Calculated properties

Calculations on calcium oxide (-3% uniaxial strain along [110]) with PET-OMat-S+D3(BJ) (machine-learned potential) yield an atomic volume of 13.5 Å3/atom. Measurements on unstrained CaO (Fm-3m) find a volume of 13.91 Å³/atom (diffraction).
With rVV10, we obtain for tetragonal Hg₄SSe₂Te [I4̄2m] (remark: doubtful: it includes the strain energy of another functional's geometry) a ΔHf of -0.09 eV/atom.
With PET-OMat-S (machine-learned potential), we obtain for rhombohedral SrCaRh₃Mg [R3m] a maximum zone-centre phonon frequency ω_max of the modelled cell of 308.6 cm^-1 and a formation energy referenced to the R3̄m phases of Ca₂Rh₃Mg and Sr₂Rh₃Mg of 7.660 meV atom⁻¹.
With LDA, we obtain for tetragonal MoRh₂Al [P4/mmm] a density of electronic states g(E) within roughly 0.2 eV on either side of the Fermi level of 0.371 states/eV per atom and a mean Fermi speed of 5.319 10⁵ m/s.
With PBEsol, we obtain for cubic Mn₂CoGa [F4̄3m] (+3.6% biaxial strain in the (001) plane, other dimensions held) (remark: doubtful) a density of electronic states g(E) within roughly 0.2 eV on either side of the Fermi level of 0.357 states/eV per atom, a mean Fermi speed of 1.660 10⁵ m/s, a spin polarization ratio near the Fermi energy of 66.92 %, a max. atomic spin moment ms of 2.862 Bohr magnetons, a strain energy of 33.20 meV atom⁻¹ and an avg. in-plane stress (+ = tension) of 11.77 GPa.
With r2SCAN+D3(BJ)-ATM, we obtain for double perovskite strontium aluminum tantalate [Fm3̄m] an atomic volume of 11.7 Å3/atom.
Calculations on C49 zirconium disilicide (-2% biaxial strain in the (001) plane) with PET-OMat-S (machine-learned potential) yield a lowest zone-centre optic mode frequency (negative when imaginary) of 154.3 cm^-1.
With Stillinger-Weber (force field), we obtain for Cd2HgSe3 [Cc] (+1.5% biaxial strain in the (001) plane, other dimensions held) a lowest zone-centre optic mode frequency (negative when imaginary) of 59.72 cm^-1.